First-principles data

When TaRu5Al4 in P-1, triclinic is calculated with HSEsol, the DOS near E_F (about ±0.4 eV) is 0.370 states/eV per atom.
We ran optB88-vdW on the (0001) face of MgPd4Sn2 in R-3m, rhombohedral (14.5 Å thin film) and found that its E_vac − E_F is 4.59 eV.
We ran MS1 on wurtzite BP in P63mc and found that its calculated band gap E_g is 1.59 eV. When BP (zincblende, F-43m) is measured, the band gap is 2.1 eV (300 K).
When Sc9Al3N2 in P-3m1 is calculated with r2SCAN, the length of lattice vector a is 6.249 Å and the c lattice constant is 7.672 Å.
When the (10-11) surface of Po in R-3m (13.1 Å film) is calculated with HSE06, the E_vac − E_F is 4.61 eV.
We ran SCAN+rVV10 on PdFe4Pt2 in Cm, monoclinic and found that its magnetic moment per atom is 1.86 μ_B/atom.
We ran RS-DDH on Sc2InGaN4 in Pmmm and found that its calculated widest band gap in the vicinity of the Fermi level is 1.193 eV and its calculated gap between the highest occupied and lowest unoccupied levels is 1.193 eV.
When ordered Ca2Pt4Al2.5Ga0.5Si in Cmm2, orthorhombic (dopants on mutually distant sites) is calculated with MS-B86bl (remark: doubtful: it includes the strain energy of another functional's geometry), the defect–defect interaction energy (negative if attractive) is 0.000 eV.
When Te substituting for I (5-fold site) in CsCaI3 in Cmcm (1 in 18) is calculated with HSE06, the length of lattice vector a is 4.693 Å, the cell length b is 16.22 Å, the c lattice constant is 12.02 Å, the ⟨d⟩ from the doped site to its 2 NNs is 3.173 Å and the atomic volume change ΔΩ/Ω_0 is 0.403 %.
When CoPd2PtSe6 in R-3, rhombohedral is calculated with PBEsol, the DOS near E_F (about ±0.4 eV) is 0.562 states/eV per atom, the G_H is 28.74 GPa, the Hill-averaged Young's modulus is 77.08 GPa, the single-crystal elastic constant C11 is 137.1 GPa, the single-crystal elastic constant C12 is 72.46 GPa and the single-crystal elastic constant C13 is 57.74 GPa.
We ran r2SCAN on CdHg2S3 in Cmc2_1, orthorhombic and found that its electron band mass is 0.06 m0.
We ran HSE06 on Ti2MoAu in Fm-3m, cubic and found that its DOS near E_F (about ±0.4 eV) is 0.682 states/eV per atom.
We ran HISS on the (11-20) face of Mo2CSi in P-6m2, hexagonal (7.4 Å thin film) (remark: doubtful: it includes the strain energy of another functional's geometry) and found that its surface energy is 2.71 J m-2.
When the (10-10) face of LaZrPd2Sb2 in P-3m1, trigonal (7.9 Å thin film) is calculated with r2SCAN, the E_vac − E_F is 4.31 eV.
We ran PBEsol on the point defect S_Cl in Rb2NbCl6 in Fm-3m, cubic (1/24 substitution) and found that its DOS near E_F (about ±0.4 eV) is 0.666 states/eV per atom.
We ran r²SCAN+SOC on a neutral Zn-on-Pd antisite in LaPdZnGe2 in I-4m2 (25-atom cell, from the pure elements) (remark: doubtful: it includes the strain energy of another functional's geometry) and found that its E_f is 1.13 eV.
We ran PBEsol on MgIn2SiN4 in I-42m, tetragonal and found that its mean atomic volume is 12.9 A^3/atom.
We ran r2SCAN on Y3LuW4N12 in C2, monoclinic and found that its mean atomic volume is 15.0 A^3/atom.
When CuAgAu2Ga4O8 in C2/m is calculated with PBE0+SOC, the E_mix (ref. AgAu3Ga4O8 and Cu3AgGa4O8, both R-3m) is 0.332 meV/atom.
We ran WC on Mn5Rh in P-62m, hexagonal and found that its calculated band gap E_g is 0.00 eV.
When the neutral point defect Mn_i in rosiaite-type MnSb2O6 (27-atom supercell) is calculated with HSE06, the calculated widest band gap in the vicinity of the Fermi level is 1.547 eV, the calculated gap between the highest occupied and lowest unoccupied levels is 1.547 eV, the net μ_spin per cell is 20 μ_B and the largest atomic spin magnetic moment is 4.586 μ_B. When MnSb2O6 (P321) is measured, the band gap is 1.78 eV (nanostructure, photoacoustic spectroscopy).
We ran r2SCAN on O substituting for P (next to 5 Nb and 1 Ta) in Ta2Nb4As3P3 in Cm (1 in 9) and found that its length of lattice vector a is 12.04 Å, its cell length b is 3.404 Å, its c lattice constant is 10.06 Å, its ⟨d⟩ from the doped site to its 6 NNs is 2.502 Å and its atomic volume change ΔΩ/Ω_0 is -1.200 %.
When the (001) face of ZrGe3 in Cmcm, orthorhombic (11.5 Å thin film) is calculated with PBEsol+D3(BJ), the surface energy is 1.68 J m-2.
When the neutral point defect V_Hf (site 2 of 2) in Hf4MoC5 in R-3m, rhombohedral (30-atom supercell) is calculated with r²SCAN+SOC, the DOS near E_F (about ±0.4 eV) is 0.379 states/eV per atom.